CaGe2Te3 (space group Immm) by LDA → enthalpy of formation -0.58 eV atom⁻¹
Mg5Au intermetallic (space group P4/mmm, #123), using the Mg5Ni cell parameters by SCAN → computed bandgap energy 0.00 eV
BiSb3Se4Te2 (space group Pm, #6) by r2SCAN+D3(BJ) → conduction-band effective mass 0.13 m0
Ta2ZrV2N5 (tantalum zirconium vanadium nitride) (space group P3m1, #156) by r2SCAN+SOC → N(E) within ~0.2 eV of EF 0.239 states/eV per atom
MgLaPd2Ge (magnesium lanthanum palladium germanide) (space group I-4m2, #119) by r2SCAN → enthalpy of formation -0.73 eV atom⁻¹
NaIn2GaI4 (sodium indium gallium iodide) (space group P2/m, #10) by rev-vdW-DF2 → atomic volume 38.6 A^3/atom
nitrogen dioxide (space group Im-3, #204), at a pressure of 4 GPa by HSE06+D3 (remark: without LO-TO splitting) → highest Γ-point phonon frequency 1956 cm^-1 [observed: NO2 (Im-3) at ambient pressure: highest zone-centre phonon 1724 cm⁻¹ (Raman)]
TiCu3 intermetallic (space group Fm-3m, #225) by RPA@r2SCAN → enthalpy of formation -0.05 eV atom⁻¹
zinc-blende magnesium selenide (space group F-43m, #216) by LDA → computed min. direct gap 2.562 eV [observed: band gap 4.05 eV (zinc blende, 300 K)]
Pb4GeS3Se2 (space group I4mm, #107) by LAK → computed min. direct gap 1.069 eV
BeZn3S4 (beryllium zinc sulfide) (space group P-43m, #215) by PBEsol → computed min. direct gap 2.775 eV
Ga2Al2P3Bi (space group P3m1) by PET-OMAD-S (machine-learned potential) → atomic volume 22.6 A^3/atom
ScSbS2F2 (space group Pmn2_1, #31) by r2SCAN+D3(BJ) → enthalpy of formation -2.22 eV atom⁻¹
CdHg2Zn3S6 (space group P3m1) by PBEsol → lowest zone-center optical phonon frequency (negative if imaginary) 20.19 cm^-1, lattice thermal conductivity perpendicular to the c axis at 300 K 2.137 W/mK
Ta2NbMo3 (space group P4/mmm) by LAK → enthalpy of formation -0.16 eV atom⁻¹
molybdenum phosphide (space group P-6m2, #187), shear strain of +2.25% between the [11-20] and [1-100] directions by r2SCAN → ρ(300 K) 11.2 μΩ-cm
Hf2Pt2GeSn (space group R3m, #160) by LDA (remark: doubtful: it includes the strain energy of another functional's geometry) → enthalpy of formation -1.00 eV atom⁻¹
LaAt3 (space group Cmcm, #63) by rev-vdW-DF2 (remark: without LO-TO splitting) → highest Γ-point phonon frequency 133 cm^-1
Ca2SeTe (space group P-6m2, #187) by LDA (remark: without LO-TO splitting) → highest Γ-point phonon frequency 234 cm^-1
CdZn3Te4 (cadmium zinc telluride) (space group R3m, #160), +4.5% [11-20] uniaxial strain by PBEsol → lattice parameter c 42.54 Å, mass density 5.686 g/cm³, mean nearest-neighbour (NN) spacing 2.648 Å, shortest Zn–neighbor distance in the first coordination shell 2.623 Å, first-shell Zn bond distance (max.) 2.690 Å, average strain perpendicular to the loading direction -1.351 %
Ti3Mg2 intermetallic (space group R-3m, #166) by r2SCAN (remark: without LO-TO splitting) → highest Γ-point phonon frequency 300 cm^-1
Tl2ZrBr5I (space group I4mm, #107) by PBEsol → computed min. direct gap 2.210 eV
BaB2HfO6 (space group R-3, #148) by PBEsol → elastic stiffness coefficient c33 87.27 GPa, elastic stiffness coefficient c44 23.76 GPa, VRH Poisson's ratio 0.319, vL (polycrystal) 5.216 km s⁻¹, transverse acoustic velocity vT in polycrystalline form 2.689 km s⁻¹, Debye characteristic temperature from elastic data 382.5 K
rubidium hexachlorotellurate (space group I4/m, #87) by r2SCAN → conduction-band effective mass 0.61 m0